At the LDA level, gahnite (ZnAl<sub>2</sub>O<sub>4</sub>) shows a calculated minimum direct band gap of 4.047 eV. According to PBEsol, rhombohedral Lu<sub>2</sub>Se<sub>3</sub> in R-3c has a calculated minimum direct band gap of 2.062 eV. At the revPBE0 level, Cd4Mg3Se2Te5 in R3m (on the lattice of Hg4Mg3Se2Te5) shows a calculated minimum direct band gap of 2.175 eV. According to DD-r²SCANH, InGa2AlP4 in P-42m has a calculated minimum direct band gap of 2.376 eV. At the HSE06 level, orthorhombic Tl<sub>3</sub>NbO<sub>4</sub> in Imm2 (at 2 GPa) shows a calculated minimum direct band gap of 3.564 eV. At the revTPSS level, zinc-blende GaSb (+2.25% shear strain between [110] and [001]) (remark: doubtful: the gap is so narrow that the bands may be crossed or inverted) shows a calculated minimum direct band gap of 0.118 eV. Measurements on unstrained GaSb (F-43m) find a band gap of 0.73 eV (298 K). At the PBEsol level, B20 RuGe in P2<sub>1</sub>3 (+1.5% biaxial strain in the (111) plane) (remark: doubtful: the gap is so narrow that the bands may be crossed or inverted) shows a calculated minimum direct band gap of 0.219 eV. As measured, unstrained RuGe (B20 cubic, P213) has a band gap of 0.15 eV (ceramic, electrical resistivity). At the revTPSS level, orthorhombic ordered Ge<sub>0.5</sub>Sn<sub>0.5</sub>O<sub>2</sub> in Pmmm shows a calculated minimum direct band gap of 1.061 eV. At the AM05 level, tetragonal Ba<sub>5</sub>Sb<sub>2</sub>OSe in P4/mmm shows a calculated minimum direct band gap of 0.878 eV. According to HSE06, monoclinic RbNa<sub>2</sub>Sc<sub>3</sub>S<sub>6</sub> in Cm (on the lattice of RbNa2Sc3Se6) (remark: doubtful: a control may not isolate what it is meant to, or may not be quite as described) has a calculated minimum direct band gap of 3.393 eV. At the r2SCAN level, monoclinic InHOSe in P2<sub>1</sub>/m (on the lattice of LuHOSe) shows a calculated minimum direct band gap of 0.291 eV. At the mBJ level, tetragonal Al<sub>2</sub>TeSe<sub>4</sub> in I4/m (-3% uniaxial strain along [110]) shows a calculated minimum direct band gap of 2.155 eV. According to r²SCAN+D3(BJ)-ATM, tetragonal LaBi<sub>2</sub>O<sub>4</sub>Br in P4/mmm (+1.6% uniaxial strain along [100], other dimensions held) has a calculated minimum direct band gap of 2.115 eV. At the GW (G0W0@r²SCAN) level, α-Si<sub>3</sub>N<sub>4</sub> (+6.75% shear strain between [0001] and [11-20]) shows a calculated minimum direct band gap of 6.420 eV. Experimentally, unstrained Si3N4 (P31c) has an optical gap of 5.6 eV (powder, diffuse reflectance edge). According to HSE06, orthorhombic FrRb<sub>3</sub>I<sub>4</sub> in Cmmm has a calculated minimum direct band gap of 4.689 eV. At the r²SCAN+D3(BJ)-ATM level, wurtzite CdS in P6<sub>3</sub>mc (+2% uniaxial strain along [0001]) shows a calculated minimum direct band gap of 1.587 eV. In experiments on unstrained CdS (P63mc), the band gap is 2.5 eV.